DFT results

Task: estimate the vdW-DF2 result for AlSc3Ru2 (P4/mmm) (remark: without LO-TO splitting).
Answer: highest optical phonon frequency at Γ 295 cm⁻¹

Task: estimate the PBEsol result for LaFeCoP2 (I-4m2).
Answer: elastic constant C33 157.1 GPa, elastic constant C44 84.08 GPa, ν_VRH 0.249, longitudinal wave speed cL in a polycrystal 6.055 km s⁻¹, shear sound speed (polycrystalline) 3.500 km s⁻¹ and θD^el 465.7 K

Task: estimate the r2SCAN result for tetragonal AuIn3As2Te2 (P-4m2) (+2.25% [110]/[001] shear strain).
Answer: mean nearest-neighbour distance 2.681 Å, shortest center-to-vertex distance in the As coordination polyhedron 2.658 Å and maximum first-shell bond length around arsenic 2.674 Å

Q: What does PBEsol give for tetragonal Cu2Sn (P4/nmm)?
A: The density of electronic states g(E) within roughly 0.2 eV on either side of the Fermi level is 0.318 states/eV per atom, the orientationally averaged unscreened plasma frequency is 8.089 eV, the in-plane Drude plasma frequency is 8.381 eV, the c-axis Drude plasma frequency is 7.470 eV, the direction-averaged ρλ is 8.252 10⁻¹⁶ Ω m² and the ρλ figure of merit for basal-plane transport is 7.713 10⁻¹⁶ Ω m².

In experiments on InS (Pnnm), the highest zone-centre phonon is 317.6 cm⁻¹ (single crystal, 300 K, Raman scattering).
Q: What does r2SCAN+D3(BJ) give for hexagonal indium monosulfide (P-6m2) (remark: without LO-TO splitting)?
A: The highest optical phonon frequency at Γ is 296 cm⁻¹.

Q: What does PBEsol give for tetragonal TiSnO4 (I-4m2)?
A: The formation energy is -2.35 eV per atom.

Task: estimate the r2SCAN result for rhombohedral GeSb2Se2Te2 (R-3m) (ε_biax = +2% in the (10-10) plane).
Answer: atomic volume 28.0 Å³ per atom

Task: estimate the PBEsol result for tetragonal Cr5S4 (I4/m) (remark: not the ground state).
Answer: magnetic moment per atom 0.23 Bohr magnetons per atom

Task: estimate the r2SCAN result for orthorhombic MgCd2Te3 (Cmc21).
Answer: atomic volume 34.8 Å³ per atom

Task: estimate the r2SCAN result for orthorhombic Zr4AuCu (Cmmm).
Answer: crystallographic density Dx 8.510 g/cm3, mean nearest-neighbour distance 2.930 Å, length of lattice vector a 4.600 Å, lattice constant b 11.54 Å, lattice parameter c 4.599 Å and mean Au-site bond distance (CN = 12) 3.038 Å

Task: estimate the PET-MAD-S 1.6 (machine-learned potential) result for tetragonal Sr2Mg2SiGe (P4mm).
Answer: atomic volume 25.8 Å³ per atom

Experiment gives Ti2AlN (P63/mmc) a resistivity of 34.3 μΩ cm (211 MAX phase, 300 K, sample b, residual resistivity ratio 2.8).
Task: estimate the PBEsol result for H-phase Ti2AlN.
Answer: intrinsic resistivity at 300 K 17.9 micro-ohm cm

Task: estimate the PET-OMat-S (machine-learned potential) result for Cu2InSbO6 (R3) (remark: without LO-TO splitting).
Answer: highest optical phonon frequency at Γ 617 cm⁻¹

Task: estimate the PBEsol result for orthorhombic Hf2N2S (Immm) ([010] axis strained uniaxially by -2.4%) (remark: doubtful).
Answer: elastic strain energy 7.211 meV/atom

Q: What does PBEsol give for rhombohedral CdIrF6 (R-3)?
A: The density of electronic states g(E) within roughly 0.2 eV on either side of the Fermi level is 0.859 states/eV per atom, the spin polarization near EF is -97.72 %, the GH is 13.54 GPa, the VRH Young's modulus is 34.27 GPa, the elastic constant C11 is 35.45 GPa and the elastic constant C12 is 8.69 GPa.

Q: What does rVV10 give for rhombohedral BaSe2O6 (R3)?
A: The crystallographic density Dx is 3.012 g/cm3, the mean nearest-neighbour distance is 1.784 Å, the length of lattice vector a is 6.462 Å, the lattice parameter c is 17.89 Å and the mean Se–neighbor distance (3 nearest neighbors) is 1.670 Å.

Task: estimate the MACE-MPA-0 (machine-learned potential) result for WMoAl2 (Pm).
Answer: atomic volume 15.1 Å³ per atom

Task: estimate the PBEsol result for CdAl4P4Se (R3m).
Answer: atomic volume 21.7 Å³ per atom

Q: What does r2SCAN give for LiAu2ZnAl (P3m1) (on the lattice of MgAu2ZnAl)?
A: The intrinsic resistivity at 300 K is 13.7 micro-ohm cm.

Task: estimate the evGW0@PBEsol result for TlInSeCl6 (I-4) (on the lattice of TlInSeBr6).
Answer: computed min. direct gap 4.603 eV

Q: What does MACE-MPA-0 (machine-learned potential) give for orthorhombic V2Cr2Mo (Amm2)?
A: The bulk modulus B0 is 262 GPa.

Experimentally, unstrained Cu2ZnSnSe4 (kesterite, I-4) has a band gap of 1.0 eV (approximate value).
Task: estimate the HSE06 result for kesterite CZTSe (I-4) ([001] axis strained uniaxially by -1%).
Answer: computed band gap Eg 0.76 eV

Q: What does PET-OMat-S (machine-learned potential) give for orthorhombic Sn3PbSi2 (Imm2) (remark: without LO-TO splitting)?
A: The highest optical phonon frequency at Γ is 307 cm⁻¹.

Task: estimate the PBEsol result for tetragonal TaRu2Ag (I-4m2).
Answer: computed band gap Eg 0.00 eV

Task: estimate the PBEsol result for rhombohedral TlHF2 (R-3m) ([0001] axis strained uniaxially by +1%) (remark: doubtful: two programs disagree under PBEsol).
Answer: ε(0) 15.1

Q: What does LDA give for trigonal LaAuZnP2 (P3m1)?
A: The density of electronic states g(E) within roughly 0.2 eV on either side of the Fermi level is 0.070 states/eV per atom.

Q: What does r2SCAN give for orthorhombic W6PbGe2P3 (Cmm2)?
A: The atomic volume is 15.8 Å³ per atom.

Task: estimate the r2SCAN result for orthorhombic Ca6NiPd2In3 (Cmmm).
Answer: mean Ni–neighbor distance (8 nearest neighbors) 3.024 Å

Q: What does MACE-MPA-0 (machine-learned potential) give for InScCu4 (F-43m) (remark: without LO-TO splitting)?
A: The highest optical phonon frequency at Γ is 276 cm⁻¹.

Q: What does HSE06+D3 give for trigonal TeP2O6F2 (P-3) ((0001) biaxial strain, ε∥ = +1%, ε⊥ = 0)?
A: The computed min. direct gap is 5.064 eV, the elastic strain energy is 0.092 meV/atom and the mean biaxial stress (tension positive) is 0.643 GPa.

Q: What does PBEsol give for MgZn5S4Se2 (P3m1)?
A: The wavenumber of the lowest-lying optical phonon at the Brillouin zone centre (negative if imaginary) is 31.34 cm⁻¹, the one-third of the trace of the high-frequency dielectric tensor is 6.112, the lattice thermal conductivity (κxx + κyy + κzz)/3 at 300 K is 11.95 W/mK, the in-plane (⊥ c) lattice thermal conductivity at 300 K is 14.01 W/mK, the lattice thermal conductivity (κxx + κyy + κzz)/3 at 300 K with one isotope per element is 12.50 W/mK and the long-wavelength refractive index n∞ averaged over polarisation directions is 2.472.

Q: What does LDA give for monoclinic Al2Te2BrI (Cm)?
A: The computed band gap Eg is 1.68 eV.